Computed values

BaMn2As2 (I4/mmm) / revTPSS / largest on-site spin moment 3.441 μ_B; vs experiment: ordered moment = 3.88 μB (tetragonal ThCr2Si2-type, for Mn, 10 K, neutron powder diffraction)
titanium (Fm-3m) / r2SCAN+rVV10 / average volume per atom 17.2 A^3/atom; vs experiment: Ti (P63/mmc): volume = 17.66 Å³/atom (diffraction)
Ga2InN3 (Cm) / DFT-PBEsol / average volume per atom 12.7 A^3/atom
cubic barium zirconate / DFT-PBE / formation enthalpy -3.49 eV/atom; vs experiment: formation enthalpy = -1780 kJ/mol (298 K, Barin's thermochemical tables)